PBE+D3(BJ) gives WMoS4 (Pm) a static permittivity of 12. DFT (LDA) predicts that Al2AsP (P-4m2) (-3% uniaxial strain along [001]) (remark: doubtful) has a static permittivity of 11. DFT-PBEsol predicts that α-silicon nitride (-3.6% biaxial strain in the (0001) plane, other dimensions held) has a static permittivity of 8. In the lab, unstrained Si3N4 (α, P31c) shows a static permittivity of 7.68 (CVD, at 35 GHz, density 3.15 g/cm3). DFT-PBEsol predicts that BiSbO4 (Cmmm) (+0.8% biaxial strain in the (001) plane) has a static permittivity of 23. As measured, unstrained BiSbO4 (C2/c) has a static permittivity of 19.3 (powder, microwave dielectric measurement). DFT-PBEsol predicts that hexagonal InGaO3 (P63/mmc) has a static permittivity of 13. DFT-PBEsol gives InAlO3 (P63/mmc) (on the lattice of InGaO3) a static permittivity of 12. DFT-PBE predicts that double perovskite Ba2YBiO6 (remark: doubtful) has a static permittivity of 58. DFT-PBE predicts that YAuO2 (P63/mmc) (+1.5% biaxial strain in the (0001) plane) has a static permittivity of 13. DFT-PBEsol gives Sn2GeSiO8 (I-4) a static permittivity of 19. DFT-PBEsol predicts that Ba2ZrTiO6 (Fm-3m) (+0.8% biaxial strain in the (110) plane) (remark: doubtful) has a static permittivity of 146. DFT-PBEsol gives alpha-cristobalite-like CO2 (P41212) a static permittivity of 7. As measured, CO2 (Pa-3) has a static permittivity of 2.12 (polycrystal, 96% dense, time-domain reflectometry). DFT-PBE predicts that rock-salt AgCl (Fm-3m) (+1.5% biaxial strain in the (110) plane) has a static permittivity of 17. Experiment gives unstrained AgCl (Fm-3m) a static permittivity of 11.2 (298 K). PBE+D3(BJ) gives orthorhombic silicon disulfide (+2.4% biaxial strain in the (001) plane, other dimensions held) a static permittivity of 5. DFT-PBEsol gives Pb2ZrTiO6 (P4mm) a static permittivity of 129. When PbZr0.5Ti0.5O3 (tetragonal perovskite, mainly c-axis oriented, slight rhombohedral content, P4mm) is measured, the static permittivity is 250 (film, along c, 300 K, LCR meter). DFT-PBE predicts that wurtzite zinc oxide (remark: doubtful) has a static permittivity of 11. Measurements on it find a static permittivity of 8.5 (wurtzite, averaged). DFT-PBE predicts that MgZn3O4 (Pmm2) (-1.5% biaxial strain in the (001) plane) (remark: doubtful) has a static permittivity of 9. DFT (LDA) predicts that Al3PAs2 (I-4m2) (+1.5% uniaxial strain along [100]) has a static permittivity of 11. PBE+D3(BJ) gives HfTiN2Cl2 (Pmm2) (remark: doubtful) a static permittivity of 57. DFT-PBEsol predicts that Ge3Si3N8 (P-6) has a static permittivity of 9. DFT-PBEsol predicts that Zr2GeSiO8 (I-4) has a static permittivity of 17. DFT-PBEsol gives half-Heusler TaFeSb (-0.5% biaxial strain in the (001) plane) a static permittivity of 35. DFT-PBEsol predicts that Ca4Bi2O (I4/mmm) (-1.5% uniaxial strain along [001]) (remark: doubtful) has a static permittivity of 26. DFT-PBEsol gives LaAlO3 (P3m1) a static permittivity of 24. Measurements on LaAlO3 (perovskite, R-3c) find a static permittivity of 26.4 (single crystal, capacitance). DFT-PBEsol gives In2Al3P5 (Imm2) (+2% biaxial strain in the (100) plane) (remark: doubtful) a static permittivity of 12. DFT-PBE predicts that Lu2O2S (lutetium oxysulfide) (P-3m1) has a static permittivity of 14. DFT-PBEsol predicts that Mg2CdZn2Te5 (Imm2) has a static permittivity of 10. DFT-r2SCAN predicts that AlN (F-43m) has a static permittivity of 8. When AlN (F-43m) is measured, the static permittivity is 8.07 (film, from the ellipsometric dielectric function). DFT-PBEsol gives MgZnTe2 (P-4m2) (+3% biaxial strain in the (001) plane) (remark: doubtful) a static permittivity of 10. DFT-PBEsol gives BaCuSF (barium copper sulfur fluoride) (P4/nmm) (on the lattice of BaCuSeF) a static permittivity of 20. DFT-PBE predicts that Na2NiF6 (Fm-3m) has a static permittivity of 25. DFT-PBEsol gives Sr2BN2Br (R-3m) a static permittivity of 8. DFT-PBE predicts that CsLuS2 (R-3m) has a static permittivity of 13.